Computed values

formula	space group	case	functional	remark	result	measured
PtVS2Se2	P3m1	-	PBE+D3(BJ)	-	magnetic moment 0.18 μB per atom	-
rutile GeO2	P4_2/mnm	+0.5% biaxial strain in the (001) plane	PBEsol	-	strain normal to the (001) plane -0.319 %	-
BaTiO2S	Pm	-	GW (G0W0@PBEsol)	-	calculated band gap 3.44 eV	-
TiBaS3	R3m	-	PBEsol	-	elastic Debye temperature 338.7 K	-
AlGaAg2Te4	I-4	-	BLYP	doubtful: it includes the strain energy of another functional's geometry	formation energy -0.28 eV per atom	-
Li3PSeS3	Amm2	-	PBE	-	density 2.277 g/cm³; mean distance to the nearest neighbour 2.239 Å; lattice constant a 8.040 Å; lattice constant b 8.021 Å; lattice constant c 10.27 Å	-
berndtite (SnS2)	P-3m1	+1% biaxial strain in the (0001) plane, other dimensions held	HSE06@PBE	-	calculated smallest direct gap 2.325 eV	unstrained SnS2 (CdI2 type (C6), P-3m1): smallest direct gap 2.88 eV (direct transition, optical absorption)
AlGa4As5	Cm	-	PET-OMat-S+D3(BJ) (machine-learned potential)	-	shear modulus (Hill average) 39.59 GPa; Young's modulus (Hill average) 99.42 GPa	-
Ni9Fe2Mn	P4/mmm	-	PBEsol	-	formation energy -0.09 eV per atom	-
TiBaO3	Pm-3m	on the lattice of BaPbO3	PBEsol	-	calculated band gap 1.30 eV	TiBaO3 (perovskite): band gap 3.2 eV (approximate, undoped)
MnTiSr2O6	Fm-3m	+1.2% biaxial strain in the (001) plane	LDA	doubtful	hole mass (harmonic mean over directions) 2.578 m_e	-
AlGaO3	R32	-	PBEsol	-	formation energy -2.54 eV per atom	-
AlSc2N3	P-3m1	-	LAK	-	volume 10.6 Å³ per atom	-
WAsBi	Pmn2_1	-	PW91	-	volume 23.0 Å³ per atom	-
α-MoSi2	-	-	PBEsol	-	formation energy -0.60 eV per atom	formation enthalpy -31.48 kcal/mol (298 K)
SnGeO4	I41/a	-	revPBE	-	electron effective mass 0.11 electron masses	-
BaSiCS	-	ultrathin sheet	PBEsol	doubtful	ionization energy 5.02 eV	-
InBAsSb	R3m	-	PBE	-	density of states within about 0.2 eV of the Fermi level 0.352 states/eV per atom; mean Fermi velocity 8.764 10⁵ m/s	-
TiSrO3	P4mm	+1.6% biaxial strain in the (001) plane	rigid-ion Morse (force field)	without LO-TO splitting	highest zone-center phonon 696 cm⁻¹	unstrained TiSrO3 (cubic perovskite, Pm-3m): highest zone-centre phonon 546.1 cm⁻¹ (single crystal, 300 K, FTIR reflectivity)
Na4SnS4	P-421c	+2% uniaxial strain along [110]	PBE	-	hole mass (harmonic mean over directions) 1.105 m_e; energy relative to the unstrained cell 0.633 meV/atom; uniaxial stress, positive in tension 0.530 GPa	-
ZrSiO4	Cmmm	-	SevenNet-l3i5 (machine-learned potential)	-	lowest optical phonon at the zone centre (negative if imaginary) 157.7 cm⁻¹	-
MgGeO3	Cm	-0.5% uniaxial strain along [100]	PBEsol	doubtful	hole mass (harmonic mean over directions) 3.974 m_e	-
LaRbS2	R-3m	-1.6% uniaxial strain along [0001]	PBEsol	-	mean transverse strain 0.384 %	-
Ag2Ba2PSb	P-6m2	-	PBEsol	-	shear modulus (Hill average) 29.19 GPa; Young's modulus (Hill average) 73.43 GPa; elastic constant C11 108.1 GPa; elastic constant C12 42.99 GPa; elastic constant C13 28.74 GPa; elastic constant C33 61.26 GPa	-
BiNb2Ge2Sb	P4mm	-	PET-MAD-S 1.6 (machine-learned potential)	-	formation energy -0.26 eV per atom	-
zinc-blende ZnS	-	-	LDA	-	hole mass (harmonic mean over directions) 0.349 m_e	hole mass 0.59 m_e (zincblende, 300 K)
tetragonal WSi2	I4/mmm	-	PW91	-	volume 13.7 Å³ per atom	volume 13.48 Å³/atom (diffraction)
cristobalite-type BPO4	I-4	-	LDA	-	volume 9.8 Å³ per atom	volume 10.38 Å³/atom (diffraction)
InBe2N2Cl	P-6m2	on the lattice of Be2YN2Cl	RPBE	-	calculated smallest direct gap 0.983 eV	-
AlGaB2N4	Amm2	+2% uniaxial strain along [100]	HSE06@PBE	-	calculated band gap 4.50 eV	-
ilmenite-type ZnSnO3	R-3	-0.5% biaxial strain in the (10-10) plane	PBEsol	-	energy relative to the unstrained cell 0.512 meV/atom; mean in-plane stress, positive in tension -1.180 GPa	-
Ga2InN3	Cm	-	GFN1-xTB (tight binding)	-	volume 14.2 Å³ per atom	-